Co₂FeSi in Pm-3m, no. 221
functional: WC
remark: doubtful: it includes the strain energy of another functional's geometry
formation enthalpy: -0.3 eV per atom
lab value: Co2FeSi (Fm-3m): formation enthalpy = -154 kJ/mol (powder, 298 K, high-temperature direct synthesis calorimetry)

ordered Ba₀.₅Sr₁.₅Ca₂Bi₂S in Amm2, no. 38
functional: DFT-r2SCAN
formation enthalpy: -1.5 eV per atom

Zr2N2O in C2/m
functional: DFT-PBEsol
formation enthalpy: -2.2 eV per atom

Sc3Au2Al4 in C2/m
functional: DFT-HSE06
remark: doubtful: it includes the strain energy of another functional's geometry
formation enthalpy: -0.7 eV per atom

BaSiF6 in Fm-3m
functional: DFT-PBEsol
formation enthalpy: -3.5 eV per atom
lab value: BaSiF6 (R-3m): formation enthalpy = -2952 kJ/mol, or -3.825 eV/atom (standard-value table reproduced from Lange's Handbook)

Ru3PtAl4 in R-3m
functional: DFT-r2SCAN
formation enthalpy: -0.9 eV per atom

Rb2TeAt6 in I4/m
functional: MS1
remark: doubtful: it includes the strain energy of another functional's geometry
formation enthalpy: -1.0 eV per atom

Sc₃Pd₂Al₃Si in P-62m, no. 189
functional: DFT-HSE06
remark: doubtful: it includes the strain energy of another functional's geometry
formation enthalpy: -0.8 eV per atom

TiRh8 in I4/mmm
functional: PET-OMat-S (machine-learned potential)
formation enthalpy: -0.3 eV per atom

VRuIrGa in F-43m
functional: DFT-PBEsol
formation enthalpy: -0.4 eV per atom

ZnBi2F12 in P-1
functional: BEEF-vdW
remark: doubtful: it includes the strain energy of another functional's geometry
formation enthalpy: -2.0 eV per atom

HfZrTaSe6 in Cm
functional: r2SCAN+D3(BJ)
formation enthalpy: -1.3 eV per atom

Sn₃Pb in I-42d, no. 122
functional: PET-MAD-S 1.6 (machine-learned potential)
formation enthalpy: 0.1 eV per atom

ordered Al₀.₇₅Ga₀.₂₅SbO₄ in C2, no. 5
functional: DFT-r2SCAN
formation enthalpy: -2.2 eV per atom

HfTi₃CrN₄ in Cm, no. 8
functional: SevenNet-l3i5 (machine-learned potential)
formation enthalpy: -1.4 eV per atom

PtNiAgAl₃ in P3m1, no. 156
functional: DFT (LDA)
remark: doubtful: it includes the strain energy of another functional's geometry
formation enthalpy: -0.5 eV per atom

ZnCd2Te3 in Cmc21
functional: DFT-r2SCAN
formation enthalpy: -0.6 eV per atom

full-Heusler ScPd₂Pb
functional: DFT (LDA)
remark: doubtful: it includes the strain energy of another functional's geometry
formation enthalpy: -0.7 eV per atom

Fr₂Zn₂Te₃ in C2/m, no. 12
functional: DFT-r2SCAN
formation enthalpy: -0.8 eV per atom

ordered Ta₀.₇₅Nb₀.₂₅Ru in I4/mmm, no. 139
functional: DFT-PBEsol
formation enthalpy: -0.3 eV per atom

SrIrCoSi₂ in I-4m2, no. 119
functional: DFT-r2SCAN
formation enthalpy: -0.7 eV per atom

AuCu₄Zn₄ in I4/mmm, no. 139
functional: DFT-HSE06
formation enthalpy: -0.1 eV per atom

Au₆CuAl₂ in Fmmm, no. 69
functional: BEEF-vdW
remark: doubtful: it includes the strain energy of another functional's geometry
formation enthalpy: -0.2 eV per atom

SrNi₅P₂ in Immm, no. 71
functional: DFT-PBEsol
formation enthalpy: -0.6 eV per atom